Simulation summary

- Cu<sub>8</sub>Ir (space group I4/mmm): PET-MAD-S 1.6 (machine-learned potential) mean atomic volume 12 A^3/atom
- CuNb<sub>5</sub> (space group P4/mmm): DFT-r2SCAN (remark: without LO-TO splitting) ω<sub>max</sub>(Γ) 226 cm-1
- RhIrHfSc (space group F-43m): rSCAN calculated electronic band gap 0.0 eV
- SnZr<sub>3</sub> (space group Pmmn): PET-MAD-S 1.6 (machine-learned potential) E<sub>f</sub> -0.4 eV/atom
- SnNb<sub>2</sub>Zr<sub>2</sub>Ge (space group Cmcm): DFT-r2SCAN (remark: doubtful: the cell and its end members may not have kept one structure) mixing energy relative to ZrNbSn and ZrNbGe in the I4/mmm structure 35.65 meV/atom
- Ag8B3C (space group Pm-3m): r2SCAN+rVV10 (remark: doubtful: it includes the strain energy of another functional's geometry) mixing energy relative to Ag<sub>2</sub>B and Ag<sub>2</sub>C in the Fm-3m structure -4.533 meV/atom
- VNbB<sub>2</sub> (space group Amm2): DFT (LDA) electronic density of states near the Fermi level (within about 0.2 eV) 0.288 states/eV per atom, ⟨v<sub>F</sub>⟩ 4.412 10⁵ m/s
- Y<sub>10</sub>PN (space group P2/m), +3% (001) biaxial strain: HISS electronic density of states near the Fermi level (within about 0.4 eV) 1.036 states/eV per atom, energy difference ΔE with respect to the unstrained lattice 20.62 meV/atom, average in-plane stress (tensile positive) 3.457 GPa
- tetragonal potassium niobate, ε_[001] = -4.5%, uniaxial: DFT-PBEsol (remark: doubtful: two programs disagree under PBEsol; without LO-TO splitting) ω<sub>max</sub>(Γ) 559 cm-1 [experiment: unstrained KNbO3 (orthorhombic perovskite, Amm2): highest zone-centre phonon = 602 cm⁻¹ (ceramic, 300 K, Raman scattering)]
- Sc<sub>4</sub>SbS<sub>4</sub> (space group I4/m): DFT-r2SCAN room-temperature resistivity 46 uOhm cm
- Sn2GeSTe2 (space group P3m1), at 4 GPa: DFT-r2SCAN mean atomic volume 26 A^3/atom
- Ba<sub>6</sub>SSe<sub>3</sub>Te<sub>2</sub> (space group C2/m): DFT-r2SCAN lowest ω<sub>opt</sub>(Γ) (< 0 if imaginary) 41.44 cm-1, average κ<sub>L</sub> at 300 K 2.522 W m-1 K-1, mean phonon thermal conductivity κ<sub>ph</sub> at 300 K, excluding phonon-isotope scattering 2.540 W m-1 K-1
- RhScLi<sub>2</sub>O<sub>4</sub> (space group P2/m): DFT-PBEsol (remark: doubtful) m<sub>e</sub>* 1.19 m0
- Sn<sub>8</sub>S<sub>3</sub>SeTe<sub>4</sub> (space group R-3m): DFT-PBEsol C<sub>44</sub> 50.13 GPa, VRH Poisson's ratio 0.259, longitudinal wave velocity of the polycrystalline aggregate 3.906 km s⁻¹, v<sub>t</sub> (polycrystal) 2.227 km s⁻¹, Θ<sub>D</sub> (elastic) 244.3 K
- AuAgRb<sub>2</sub>Te<sub>2</sub> (space group P-6m2), lattice parameters set to K<sub>2</sub>AgAuTe<sub>2</sub> values: DFT-PBEsol electronic density of states near the Fermi level (within about 0.2 eV) 0.028 states/eV per atom
- thallium bismuth telluride (space group R3m): DFT-r2SCAN mean atomic volume 36 A^3/atom
- Sc4S3O4 (space group Amm2): MACE-MPA-0+D3(BJ) (machine-learned potential) mean atomic volume 14 A^3/atom
- ScBaSiF (space group P4/nmm), -1.5% (100) biaxial strain: HISS (remark: doubtful: the k-points may have missed a band edge, or a crossing of bands) calculated electronic band gap 1.6 eV
- cinnabar-type mercury selenide (space group P3<sub>2</sub>21): r2SCAN+D3(BJ) cell length a 4.317 Å, lattice parameter c 9.808 Å, crystal density 8.799 g/cm3, average nearest-neighbor distance ⟨d<sub>NN</sub>⟩ 2.518 Å, d<sub>min</sub>(Se–first shell) 2.518 Å, largest Se–ligand distance in the first coordination shell 2.518 Å [experiment: HgSe (F-43m): density = 8.25 g/cm³ (300 K)]
- WTiCAs (space group P6<sub>3</sub>mc): DFT-HSE06 E<sub>f</sub> -0.6 eV/atom
- Ca2Pt3Sb (space group R-3m): DFT-r2SCAN phonon-limited in-plane resistivity ρ<sub>ab</sub> at 300 K 21.48 uOhm cm, phonon contribution to the c-axis resistivity at 300 K 7.901 uOhm cm, electron-phonon coupling constant λ 0.302, mean free path l<sub>e</sub> of conduction electrons at 300 K 11.14 nm
- AuPdRhLa (space group Pmmm): PBEsol+SOC electronic density of states near the Fermi level (within about 0.2 eV) 0.453 states/eV per atom, ⟨v<sub>F</sub>⟩ 4.723 10⁵ m/s
- CaNaCO<sub>3</sub>F (space group P-6m2): DFT-PBEsol (remark: doubtful) directionally averaged hole effective mass (harmonic mean) 1.351 m0
- Cu<sub>3</sub>Ca<sub>2</sub> (space group Immm): DFT-PBEsol room-temperature resistivity 12 uOhm cm